PET-MAD-S 1.6 (machine-learned potential) predicts that Ba3SrGa4Si4 (P-6m2) has a lowest optical phonon at the zone centre (negative if imaginary) of -44.09 cm⁻¹.

HSE06 gives KYO2 (P63/mmc) a calculated smallest direct gap of 5.771 eV.

HSE06 predicts that Zr3RhSi3Ge2 (P-62m) (remark: doubtful: it includes the strain energy of another functional's geometry) has a formation energy of -0.61 eV/atom.

LDA gives LaInO3 (lanthanum indium oxide) (P6_3/mmc) ([11-20] axis strained uniaxially by -1%) a calculated band gap of 2.28 eV.

vdW-DF-cx predicts that AgCuGa2Se4 (silver copper gallium selenide) (I-42m) has a volume of 23.7 Å³/atom.

GGA-PBEsol predicts that intermetallic RuRh2 (Immm) has a resistivity at 300 K of 7.5 μΩ cm.

GGA-PBEsol predicts that ScZrTaO6 (P42nm) (-2.4% biaxial strain in the (001) plane) (remark: doubtful: two programs disagree under PBEsol) has an energy relative to the unstrained cell of 15.80 meV/atom.

HSE06 predicts that rock-salt PbSe (Fm-3m) (under +1.5% shear between [110] and [001]) has a calculated band gap of 0.68 eV. When unstrained PbSe (cubic, Fm-3m) is measured, the band gap is 0.28 eV (direct).

GGA-PBEsol predicts that Cd2Hg2ZnS5 (R3m) (remark: doubtful) has a lattice thermal conductivity along the c axis at 300 K of 1.009 W/(m K).

HSE06 gives Rb3Cr3SeS5 (Cm) a calculated band gap of 2.33 eV.

optB86b-vdW gives MgZn5Se6 (P3m1) a volume of 23.6 Å³/atom.

PET-OMat-S (machine-learned potential) gives antiperovskite Sc3InN (Pm-3m) ([110] axis strained uniaxially by -3.6%) a volume of 17.5 Å³/atom. When unstrained Sc3InN (Pm-3m) is measured, the volume is 17.60 Å³/atom (diffraction).

HSE06+D3 predicts that BSF (P2_1/m) has a calculated band gap of 4.14 eV.

r²SCAN gives Ba4O3 (barium oxide) (P-43m) a hole mass (harmonic mean over directions) of 0.498 m_e.

SevenNet-0 (machine-learned potential) gives Pd7PtIn4 (P-1) a bulk modulus of 136 GPa.

PET-OMat-S (machine-learned potential) gives In5As2Sb3 (Imm2) (under biaxial strain of -4.5% in the (001) plane) a lowest optical phonon at the zone centre (negative if imaginary) of 29.77 cm⁻¹.

GW (G₀W₀@r²SCAN) predicts that YAlN2 (P3m1) (+3% uniaxial strain along [1-100], other dimensions held) has a calculated smallest direct gap of 3.296 eV.

SevenNet-0 (machine-learned potential) predicts that Hf2GeN4 (P-3m1) has a volume of 13.6 Å³/atom.

GGA-PBEsol gives MgCdZn3S5 (magnesium cadmium zinc sulfide) (R3m) a lowest optical phonon at the zone centre (negative if imaginary) of 33.34 cm⁻¹, a mean electronic relative permittivity of 5.709, a lattice thermal conductivity across the c axis at 300 K of 11.15 W/(m K), a mean lattice thermal conductivity at 300 K with a single isotope of each element of 9.301 W/(m K) and a long-wavelength refractive index (mean over directions) of 2.389.

r²SCAN+SOC predicts that KICl2 (P63/mmc) has a formation energy of -1.30 eV/atom.

SevenNet-l3i5 (machine-learned potential) gives Re3SnGe2 (P6/mmm) (on the lattice of Mn3SnGe2) (remark: without LO-TO splitting) a highest zone-center phonon of 342 cm-1.

sX-LDA gives GaBP2 (P3m1) (+2.4% biaxial strain parallel to (10-10), zero out-of-plane strain) a calculated smallest direct gap of 1.247 eV.

HSE06+D3(BJ) predicts that ZrPtSSe3 (P3m1) (under biaxial strain of +1.5% in the (0001) plane) has a calculated smallest direct gap of 0.846 eV, an energy relative to the unstrained cell of 5.497 meV/atom and a mean in-plane stress, positive in tension of 2.600 GPa.

r²SCAN gives Al2InGaPSb3 (Amm2) a lattice constant a of 4.315 Å, a lattice constant b of 8.634 Å, a lattice constant c of 12.17 Å, a density of 4.650 g/cm³ and a mean distance to the nearest neighbour of 2.583 Å.

GGA-PBEsol predicts that Y3AuNiCuAl3 (P-6) has a density of states within about 0.2 eV of the Fermi level of 0.734 states/eV per atom.

r²SCAN predicts that intermetallic Fe5Ga (Cmmm) (+1.6% biaxial strain parallel to (001), zero out-of-plane strain) has a mean distance to the nearest neighbour of 2.512 Å, a shortest distance from Ga to its first shell of neighbours of 2.538 Å and a longest distance from Ga to its first shell of neighbours of 3.066 Å.

HSE06 predicts that Zn4SiGeO8 (F-43m) has a calculated band gap of 3.94 eV.

r²SCAN+D3(BJ) predicts that Bi4SOSe2Cl4 (Cm) (remark: doubtful: the cell and its end members may not have kept one structure) has an energy of mixing from Bi2SSeCl2 and Bi2OSeCl2 in the P3m1 structure of -2.543 meV/atom.

GGA-PBEsol gives Ga2BiSbS8 (Cmmm) a density of states within about 0.4 eV of the Fermi level of 0.526 states/eV per atom.

r²SCAN predicts that InAl2GaAsP3 (Pm) has a formation energy of -0.55 eV/atom.

HSE06 predicts that Pb4SnTe5 (lead tin telluride) (R-3m) has a calculated band gap of 0.98 eV. In experiments on Pb0.8Sn0.2Te (alloy, Fm-3m), the band gap is 0.21 eV (300 K, p-type, electrolyte contact, near-surface region, capacitance-voltage extrapolation).

GGA-PBEsol predicts that Li5InF8 (lithium indium fluoride) (I-4m2) has a shear modulus (Hill average) of 33.97 GPa, a Young's modulus (Hill average) of 88.91 GPa, a Poisson's ratio (Hill average) of 0.309, a longitudinal speed of sound in a polycrystal of 5.717 km/s and a transverse speed of sound in a polycrystal of 3.006 km/s.